Computed values

Q: What does EAM (force field) give for Fe3PtNi8 (space group Pmmm) (+1.5% biaxial strain in the (100) plane)?
A: The volume is 11.3 Å³/atom.

Task: estimate the MACE-MPA-0 (machine-learned potential) result for intermetallic NbWCo4 (space group F-43m) (-1.5% strain applied along the [110] axis).
Answer: volume 12.3 Å³/atom

Task: estimate the GGA-PBE result for Ag5CuSn2 (space group Pmm2) (-2% biaxial strain in the (100) plane).
Answer: volume 18.6 Å³/atom

Q: What does LDA give for Nb2TaCN2 (space group P-6m2)?
A: The volume is 10.7 Å³/atom.

As measured, Fe (Im-3m) has a volume of 11.77 Å³/atom (300 K, diffraction).
Q: What does GGA-PBE give for bcc Fe?
A: The volume is 11.3 Å³/atom.

Q: What does r²SCAN+D3(BJ) give for YNbSe2Te2 (space group P-6m2)?
A: The volume is 27.4 Å³/atom.

Q: What does GGA-PBEsol give for Zn2PH (space group P-6m2) (at 6 GPa)?
A: The volume is 14.7 Å³/atom.

Q: What does GGA-PBEsol give for RuCo6Ni (space group Pm)?
A: The volume is 10.8 Å³/atom.

Measurements on Li2AuSn (F-43m) at ambient pressure find a volume of 16.68 Å³/atom (diffraction).
Task: estimate the optB88-vdW result for intermetallic Li2AuSn (space group F-43m) (under 1.5 GPa pressure).
Answer: volume 17.3 Å³/atom

Task: estimate the SevenNet-0 (machine-learned potential) result for TiCrC2 (titanium chromium carbide) (space group Fd-3m).
Answer: volume 9.2 Å³/atom

Task: estimate the EAM (force field) result for intermetallic AgCu (space group P4/mmm) (-1.5% strain applied along the [001] axis).
Answer: volume 14.6 Å³/atom

Task: estimate the MACE-MPA-0 (machine-learned potential) result for intermetallic MnFe4Pt2Ni3 (space group Pm) (-1% strain applied along the [010] axis).
Answer: volume 12.7 Å³/atom

Q: What does r²SCAN give for AlIn2P2Sb (space group Imm2)?
A: The volume is 26.8 Å³/atom.

Experimentally, Sn (I41/amd) at ambient pressure has a volume of 27.06 Å³/atom (298 K, diffraction).
Task: estimate the GGA-PBE result for hcp Sn (space group P63/mmc) (at 4.5 GPa).
Answer: volume 25.6 Å³/atom

Task: estimate the MACE-MPA-0+D3(BJ) (machine-learned potential) result for K3Ca2SbO6 (space group Fddd) (-1.2% uniaxial strain along [010]).
Answer: volume 14.9 Å³/atom

Q: What does GGA-PBEsol give for Ga3PAs2 (space group P63mc)?
A: The volume is 21.8 Å³/atom.

Task: estimate the GGA-PBEsol result for Hf3NbO8 (space group P-4m2) (at 6 GPa).
Answer: volume 10.4 Å³/atom

Q: What does LDA give for Ti3HfS4O4 (space group Cmmm)?
A: The volume is 14.2 Å³/atom.

Task: estimate the LDA result for GaAlP2 (gallium aluminum phosphide) (space group P-4m2).
Answer: volume 20.0 Å³/atom

Q: What does GGA-PBE give for Nb2MgPbSr2O9 (space group P-3m1)?
A: The volume is 13.3 Å³/atom.

Task: estimate the GFN1-xTB (tight binding) result for Ge13C3 (space group Cm) (remark: doubtful: it relaxed to a cell whose proportions differ from the given one's by over 8%).
Answer: volume 19.9 Å³/atom

Q: What does SevenNet-l3i5 (machine-learned potential) give for La2RuInO6 (lanthanum ruthenium indium oxide) (space group Fm-3m)?
A: The volume is 13.7 Å³/atom.

Task: estimate the GGA-PBE result for intermetallic Au4Cu2Pd3In3 (space group P3m1).
Answer: volume 20.0 Å³/atom

As measured, FeCr2S4 (Fd-3m) has a volume of 17.83 Å³/atom (diffraction).
Q: What does GGA-PBEsol give for FeCr2S4 (space group Fd-3m)?
A: The volume is 16.3 Å³/atom.

Task: estimate the GGA-PBEsol result for HfTiO4 (hafnium titanium oxide) (space group C2/m) (biaxially strained by -1.6% in the (001) plane).
Answer: volume 12.3 Å³/atom

Q: What does AM05 give for Ti3Mo3C5 (titanium molybdenum carbide) (space group Cm)?
A: The volume is 10.8 Å³/atom.

Q: What does MACE-MPA-0 (machine-learned potential) give for Mg2ZnO3 (magnesium zinc oxide) (space group P-3m1) (biaxially strained by -2.4% in the (0001) plane)?
A: The volume is 9.5 Å³/atom.

Task: estimate the PET-OMAD-S (machine-learned potential) result for PbGe (lead germanide) (space group F-43m) (+1.6% strain applied along the [111] axis).
Answer: volume 31.8 Å³/atom

Task: estimate the PET-OMAD-S (machine-learned potential) result for half-Heusler PtTiGe (+0.8% strain applied along the [001] axis).
Answer: volume 17.3 Å³/atom

Task: estimate the PBE+D3(BJ) result for HfZrSnTe6 (space group P3m1).
Answer: volume 29.6 Å³/atom

Measurements on TiO2 (P42/mnm) find a volume of 10.39 Å³/atom (300 K, diffraction).
Q: What does LDA give for TiO2 (titanium oxide) (space group P3121)?
A: The volume is 19.1 Å³/atom.

Task: estimate the GGA-PBE result for PbSiC2 (space group P3m1) (-3% biaxial strain in the (0001) plane).
Answer: volume 13.6 Å³/atom